compound; symmetry; system; method; remark; result; experiment
Al1 As1 In3 N2 P1; #6; -; r2SCAN+rVV10; -; computed energy band gap 0.00 eV; -
Cr1 S6 V2; #162; -; MS1; doubtful: it includes the strain energy of another functional's geometry; enthalpy of mixing ΔH_mix from the P3̄m1 end members VS₂ and CrS₂ -6.235 meV/atom; -
scheelite-type barium molybdate; #88; +0.75% biaxial strain in the (001) plane; vdW-DF3-opt1; -; cell volume per atom 16.5 Å3/atom; unstrained BaMoO4 (I41/a): volume 16.67 Å³/atom (298 K, diffraction)
Al1 Bi2 O6 Sc1; #148; -; r2SCAN meta-GGA; -; cell volume per atom 12.2 Å3/atom; -
Al4 Cu2 Fe1; #139; -; HSE06 hybrid DFT; -; computed energy band gap 0.00 eV; -
Ni1 V1; #11; -0.8% uniaxial strain along [010]; r2SCAN meta-GGA; without LO-TO splitting; top zone-centre optical mode 311 1/cm; -
CdHg2TeSSe; P21; -; GAM; -; "transverse sound velocity v_t of the polycrystalline aggregate 1.425 km s⁻¹; Debye temperature derived from elastic moduli 148.5 K"; -
Al2 C1 N2 O2; #194; -; DFT (PBEsol); -; ε_s 9.0; -
C2 Hf3 In2 Zr1; #156; -; MS-B86bl; doubtful: it includes the strain energy of another functional's geometry; ΔH_f -0.78 eV atom⁻¹; -
Ba1 Ni1 Pd1 Si1; #160; -; DFT (PBEsol); without LO-TO splitting; top zone-centre optical mode 326 1/cm; -
MgYCu2; Fm-3m; -; WC; -; ΔH_f -0.17 eV atom⁻¹; -
B1 Cu1 Rh2 Sc1; #123; -; DFT (PBEsol); -; minimum optical phonon frequency ω_min at the Γ point (imaginary modes negative) 55.41 1/cm; -
LaO; Fm-3m; -; DFT (PBEsol); -; "shear modulus (VRH average) 71.23 GPa; aggregate Young's modulus Y (VRH) 183.0 GPa; elastic stiffness coefficient c11 288.1 GPa; elastic stiffness coefficient c12 68.17 GPa; elastic stiffness coefficient c44 52.89 GPa; highest Gamma-point phonon wavenumber of the calculated cell 347.7 1/cm"; -
Bi1 Cl6 In1 Rb2; #146; -; DFT (PBEsol); without LO-TO splitting; top zone-centre optical mode 237 1/cm; -
Cd2 Hg1 S4 Zn1; #115; -; PET-OMAD-S (machine-learned potential); -; "elastic stiffness coefficient c44 27.96 GPa; Hill-averaged Poisson ratio 0.359; isotropic aggregate V_P 4.035 km s⁻¹; transverse sound velocity v_t of the polycrystalline aggregate 1.890 km s⁻¹; Debye temperature derived from elastic moduli 221.5 K"; -
As1 P1 Pb1 Zn1; #160; on the lattice of ZnSnPAs; DFT (PBEsol); -; average DOS within approximately ±0.2 eV of the Fermi level 0.088 states/eV per atom; -
HfRh2Co; P4/mmm; -; HSE06 hybrid DFT; -; cell volume per atom 14.8 Å3/atom; -
AlN (aluminum nitride); #136; -2% biaxial strain in the (110) plane; PET-MAD-S 1.6+D3(BJ) (machine-learned potential); -; "strain energy E_s 12.59 meV/atom; average in-plane normal stress (+ tensile, − compressive) -9.680 GPa"; -
V1 W2; #164; -; PET-OMat-S (machine-learned potential); -; K_0 258 GPa; -
Pb1 Si5; #12; -; DFT (PBEsol); without LO-TO splitting; top zone-centre optical mode 490 1/cm; -
Be1 S3 Zn2; #156; -; AK13; -; m_h* (harmonic average over directions) 0.598 m_e; -
F2 O6 P2 Te1; #147; +0.5% biaxial strain in the (0001) plane; DFT-LDA; -; computed energy band gap 3.83 eV; -
Ba3 S1 Te2; #164; -; DFT-LDA; -; electron effective mass 0.35 m_e; -
Al4PAsSb2; R3m; +3.6% shear strain between [1-100] and [11-20]; r2SCAN meta-GGA; -; minimum optical phonon frequency ω_min at the Γ point (imaginary modes negative) 46.60 1/cm; -